First-principles data

Task: estimate the GW (G0W0 from PBEsol) result for Y2ScAlO6 (space group P-6m2).
Answer: calculated smallest valence-to-conduction band gap at the same k-point 5.540 eV

Q: What does GW (G0W0 from PBE) give for GaAlN2 (space group P3m1) (-1% biaxial strain in the (0001) plane)?
A: The calculated smallest valence-to-conduction band gap at the same k-point is 4.350 eV.

Task: estimate the GGA-PBE result for ScGaBN3 (space group P-3m1) (on the lattice of ScAlBN3).
Answer: calculated smallest valence-to-conduction band gap at the same k-point 0.884 eV

Q: What does HSE give for YAgTi2O6 (space group Pmn21)?
A: The calculated smallest valence-to-conduction band gap at the same k-point is 2.984 eV.

Q: What does HSE give for Zn2GaAl3O8 (space group R-3m)?
A: The calculated smallest valence-to-conduction band gap at the same k-point is 5.488 eV.

Q: What does LDA give for ruthenium tetroxide (RuO4) (space group C2/c) (-0.75% biaxial strain in the (100) plane)?
A: The calculated smallest valence-to-conduction band gap at the same k-point is 2.154 eV.

Q: What does WC give for InGaAl2O6 (space group R3) (-0.8% uniaxial strain along [0001])?
A: The calculated smallest valence-to-conduction band gap at the same k-point is 3.056 eV.

Q: What does HSE give for a two-dimensional crystal of boron nitride (BN)?
A: The calculated smallest valence-to-conduction band gap at the same k-point is 6.117 eV.

Q: What does GGA-PBE give for Ti3PtS8 (space group R-3m) (on the lattice of Sn3PtS8)?
A: The calculated smallest valence-to-conduction band gap at the same k-point is 0.191 eV.

Q: What does GGA-PBE give for M'-yttrium tantalate (+2% biaxial strain in the (100) plane)?
A: The calculated smallest valence-to-conduction band gap at the same k-point is 4.417 eV.
In the lab, unstrained YTaO4 (C2/c) shows a band gap of 5.0 eV (transmittance).

Q: What does GGA-PBEsol give for beta-Ge3N4 (space group P63/m) (+2.4% biaxial strain in the (0001) plane, other dimensions held)?
A: The calculated smallest valence-to-conduction band gap at the same k-point is 1.357 eV.

Task: estimate the r²SCAN+D3(BJ) result for α-cristobalite silica.
Answer: calculated smallest valence-to-conduction band gap at the same k-point 6.132 eV
Experiment gives SiO2 (P42/mnm) an optical gap of 8.75 eV (single crystal, 290 K, optical absorption threshold).

Task: estimate the GGA-PBEsol result for HfZr2GeO8 (space group Cm).
Answer: calculated smallest valence-to-conduction band gap at the same k-point 3.959 eV

Q: What does PW91 give for Ba4HfO6 (space group R-3c) (-0.5% biaxial strain in the (0001) plane)?
A: The calculated smallest valence-to-conduction band gap at the same k-point is 3.076 eV.

Q: What does r²SCAN give for rock-salt barium sulfide (space group Fm-3m) (at 1.5 GPa)?
A: The calculated smallest valence-to-conduction band gap at the same k-point is 2.627 eV.
In the lab, BaS (NaCl type, Fm-3m) at ambient pressure shows a smallest direct gap of 3.94 eV (single crystal, 2 K, direct gap at X point).

Task: estimate the rSCAN result for zinc-blende HfC (space group F-43m).
Answer: calculated smallest valence-to-conduction band gap at the same k-point 0.558 eV

Q: What does GW (G0W0 from PBE) give for In2AlP2As (space group P3m1) (-3% biaxial strain in the (0001) plane)?
A: The calculated smallest valence-to-conduction band gap at the same k-point is 1.456 eV.

Q: What does GGA-PBEsol give for B1 aluminum nitride (+1.2% shear strain between [001] and [110])?
A: The calculated smallest valence-to-conduction band gap at the same k-point is 5.564 eV.
In the lab, AlN (F-43m) shows a smallest direct gap of 5.93 eV (film, spectroscopic ellipsometry).

Task: estimate the HSE06@PBE result for sodium tetrathiostannate (Na4SnS4) (space group P-421c).
Answer: calculated smallest valence-to-conduction band gap at the same k-point 3.044 eV

Q: What does LDA give for W2Se3Te (space group C2/m)?
A: The calculated smallest valence-to-conduction band gap at the same k-point is 1.120 eV.

Task: estimate the GGA-PBE result for wurtzite cadmium sulfide.
Answer: calculated smallest valence-to-conduction band gap at the same k-point 1.108 eV
Measurements on CdS (P63mc) find a band gap of 2.5 eV (wurtzite).

Q: What does HSE06+D3(BJ) give for Ag3Cu3N2 (space group P-4m2) (+1.5% uniaxial strain along [110])?
A: The calculated smallest valence-to-conduction band gap at the same k-point is 1.304 eV.

Q: What does HSE06@PBE give for chalcopyrite silver gallium sulfide (space group I-42d) (+1% biaxial strain in the (001) plane)?
A: The calculated smallest valence-to-conduction band gap at the same k-point is 2.123 eV.
Experiment gives unstrained AgGaS2 (I-42d) a band gap of 2.73 eV (direct).

Task: estimate the GLLB-SC result for a two-dimensional crystal of germanium phosphide (GeP) (+1% biaxial strain in its plane).
Answer: calculated smallest valence-to-conduction band gap at the same k-point 2.738 eV